## Sn2GeSi (Pmm2)
DFT-r2SCAN results
atomic volume: 28 Å3/atom

## Pd6Cu2AgZn3 (P-1)
DFT-HSE06 results
atomic volume: 15 Å3/atom

## rhombohedral molybdenum disulfide, +3% uniaxial strain parallel to [11-20]
rev-vdW-DF2 results
atomic volume: 18 Å3/atom
measured: unstrained MoS2 (R3m): volume = 17.61 Å³/atom (diffraction)

## Y2SnN (R-3m)
SevenNet-l3i5 (machine-learned potential) results
atomic volume: 21 Å3/atom

## Ga2AsSb (P3m1), under 6 GPa pressure
DFT-r2SCAN results
atomic volume: 24 Å3/atom

## Al4NAs2P (P3m1)
SCAN+rVV10 results
atomic volume: 19 Å3/atom

## Hg2Zn2STe2Se (Pm)
Stillinger-Weber (force field) results
atomic volume: 27 Å3/atom

## HfRuFeAl (F-43m)
PET-OMat-S (machine-learned potential) results
atomic volume: 15 Å3/atom